Computed values

- PdCu19 [P4/mmm, No. 123]: r2SCAN (remark: doubtful: the k-mesh, or the interpolation on it, may be too coarse) length of lattice vector a 3.617 Å, c 17.77 Å
- Cu3N [Pm-3m], Sn substituting for Cu, 1 in 24: r2SCAN length of lattice vector a 3.802 Å, average distance from the impurity site to the 2 nearest atoms 2.680 Å, change in average atomic volume 1.004 %
- CaMgSb [I4/mmm, No. 139], Sc replacing Ca, 1 in 18: r2SCAN length of lattice vector a 4.447 Å, c 16.06 Å, average distance from the impurity site to the 9 nearest atoms 3.232 Å, change in average atomic volume -0.938 %
- CaMgZn2Al [I-4m2, No. 119]: r2SCAN length of lattice vector a 4.258 Å, c 11.35 Å
- NbSnS2Se2 [P-1, No. 2]: r2SCAN+D3(BJ) length of lattice vector a 3.590 Å, unit-cell edge length b 6.599 Å, c 6.989 Å, ρ_calc 5.099 g/cm3, mean nearest-neighbor separation 2.558 Å, average distance d_avg from Nb to the 6 nearest atoms 2.532 Å
- V3SnO8 [P1], Cr substituting for V (site 3 of 3), 1 in 9: HSE06 length of lattice vector a 3.789 Å, unit-cell edge length b 6.387 Å, c 6.558 Å, average distance from the impurity site to the 5 nearest atoms 1.984 Å, change in average atomic volume 0.088 %
- La2Pd5P2 [P4/mmm, No. 123]: r2SCAN length of lattice vector a 4.249 Å, c 9.053 Å
- MnFe3Co3 [Fmm2], Pt substituting for Fe (site 1 of 3), 16.7% Pt: PBEsol length of lattice vector a 2.743 Å, unit-cell edge length b 4.062 Å, c 28.14 Å, average distance from the impurity site to the 8 nearest atoms 2.537 Å, change in average atomic volume 3.278 %
- Ga2AlBAs4 [P-42m, No. 111], Ge replacing Al, 1 in 8: r2SCAN length of lattice vector a 5.479 Å, c 5.434 Å, average distance from the impurity site to the 4 nearest atoms 2.458 Å, change in average atomic volume 0.447 %
- Cu5AlP [P4/mmm], As substituting for P, 1 in 4: r2SCAN length of lattice vector a 3.817 Å, c 6.193 Å, average distance from the impurity site to the 8 nearest atoms 2.407 Å, change in average atomic volume 1.473 %
- chalcopyrite CGSe: r2SCAN length of lattice vector a 5.613 Å, c 11.09 Å; vs experiment: a = 5.618, c = 11.01 Å (chalcopyrite, 298 K)
- hafnium germanate [C2/c, No. 15], N replacing O, 1 in 16: r2SCAN length of lattice vector a 6.862 Å, unit-cell edge length b 10.50 Å, c 4.859 Å, average distance from the dopant site to its nearest neighbor 1.821 Å, change in average atomic volume 0.904 %
- Ru2NiAg [Cmmm], In substituting for Ru, 1 in 18: r2SCAN length of lattice vector a 5.176 Å, unit-cell edge length b 8.141 Å, c 2.644 Å, average distance from the impurity site to the 12 nearest atoms 2.806 Å, change in average atomic volume 1.796 %
- cobaltic chloride, isolated sheet: r2SCAN length of lattice vector a 5.758 Å, distance between the outermost atomic planes 2.530 Å
- Zr2InN [P63/mmc], Sc substituting for Zr, 1 in 16: r2SCAN length of lattice vector a 3.295 Å, c 14.86 Å, average distance from the impurity site to the 3 nearest atoms 2.238 Å, change in average atomic volume -0.072 %
- Mo3Ni [Pm-3n, No. 223]: r2SCAN length of lattice vector a 4.857 Å
- Cu2BiInSe4 [I-42m, No. 121], Cd replacing Bi, 1 in 4: r2SCAN length of lattice vector a 5.959 Å, c 11.59 Å, average distance from the impurity site to the 4 nearest atoms 2.662 Å, change in average atomic volume -1.809 %
- Ag2CdSnS2Se2 [C2]: r2SCAN length of lattice vector a 13.49 Å, unit-cell edge length b 5.854 Å, c 5.875 Å
- B-type dieuropium trioxide: PBEsol length of lattice vector a 13.98 Å, unit-cell edge length b 3.584 Å, c 8.726 Å; vs experiment: a = 14.06, b = 3.601, c = 8.8 Å (powder X-ray diffraction, on the paper's own axes)
- triclinic CaGe2O5, Se replacing O (site 3 of 5), 10% Se: HSE06 length of lattice vector a 5.503 Å, unit-cell edge length b 5.772 Å, c 7.002 Å, average distance from the impurity site to the 2 nearest atoms 2.381 Å, change in average atomic volume 8.672 %
- rubidium thioarsenate [I-43m, No. 217]: HSE06 length of lattice vector a 8.053 Å, ρ_calc 2.923 g/cm3, mean nearest-neighbor separation 2.598 Å, average distance d_avg from As to the 4 nearest atoms 2.182 Å
- In3Se4 [R-3m, No. 166], Ir replacing In (6-fold site), 1 in 12: r2SCAN+D3(BJ) length of lattice vector a 3.978 Å, c 37.88 Å, average distance from the impurity site to the 6 nearest atoms 2.530 Å, change in average atomic volume -1.916 %
- In2SnSe3 [P21/m, No. 11]: r2SCAN length of lattice vector a 6.644 Å, unit-cell edge length b 4.204 Å, c 12.96 Å, conventional-cell β 97.04 °
- In4Ga3P7 [R3m]: r2SCAN length of lattice vector a 4.037 Å, c 69.55 Å